As1 Ga3 P2(0 1 0) slab in Imm2, 17.8 Å film; RPBE; electron affinity 4.0 eV
Ga5P2As3 in Imm2, (100) surface, 5.9 Å film; r2SCAN; theoretical smallest valence-to-conduction band gap at the same k-point 0.860 eV [observed: bulk GaAs0.6P0.4 (alloy, F-43m): band gap = 1.91 eV (300 K)]
Ga1 O4 Y1 Zn1 in R3m, aluminum substituting for zinc (Al_Zn), 1 in 4; PBEsol; lattice constant a 3.454 angstrom; unit cell dimension c 24.89 angstrom; average of the 4 shortest interatomic distances from the doping site 1.848 angstrom; relative change in mean atomic volume -0.101 %
Ge2N2O in Cmc21, neutral N vacancy, 30-atom cell, from the pure elements; MACE-MPA-0 (machine-learned potential); E_f 1.8 eV
TiSi in Cmmm, (010) surface, 8.3 Å film; PBEsol; E_vac − EF 3.6 eV
B1 Ga1 N1 Sb1 in Pmn2₁; MACE-MPA-0 (machine-learned potential); cell volume per atom 15 A^3/atom
Mg1 O6 Si2 Zn1 in R3, indium substituting for magnesium (In_Mg), 1 in 4; PBEsol; lattice constant a 4.786 angstrom; unit cell dimension c 14.07 angstrom; average of the 6 shortest interatomic distances from the doping site 2.246 angstrom; relative change in mean atomic volume 4.131 %
As1 Ga2 N1(112̄0) slab in R3m, 3.6 Å film; PBEsol; mean nearest-neighbor separation 1.991 angstrom; slab thickness between the outermost nuclei 2.841 angstrom; shortest interatomic contact 1.854 angstrom
Cr1 H2 O2 in Cmc2₁, isolated sheet, 1 layer; r2SCAN+rVV10 (remark: not the ground state); electron band mass 0.68 m₀
CsCNS in Pnma, (100) surface, 11.9 Å film; PBE0@PBE; theoretical band-gap energy 5.9 eV
B2 Co1 Mn1 Ni2(1 1 0) slab in Fmm2, 7.2 Å film; PBEsol; net spin moment 0.6 μB per atom
Si7C in P-43m, N substituting for Si (next to 1 C), 1 in 28; PBE (remark: doubtful); average DOS within approximately ±0.4 eV of the Fermi level 0.135 states/eV per atom
Al1 As1 In2 P2(112̄0) slab in P3m1, 6.2 Å film; PBEsol+D3 (remark: doubtful: it includes the strain energy of another functional's geometry); surface energy per unit area 0.9 J/m²
In1 N2 Y1 in P4/mmm, neutral vacant yttrium site (Va_Y), 32-atom cell; PBEsol; mean outward displacement of first-shell atoms from the defect site 0.114 angstrom; maximum host-atom displacement 0.130 angstrom
As1 Br1 Cd2 in R3m, isolated sheet, 2 layers; LAK (remark: doubtful); E_vac − EF 4.6 eV
In3Al5As8 in Amm2; r2SCAN (remark: doubtful: it includes the strain energy of another functional's geometry); heat of formation -0.5 eV per atom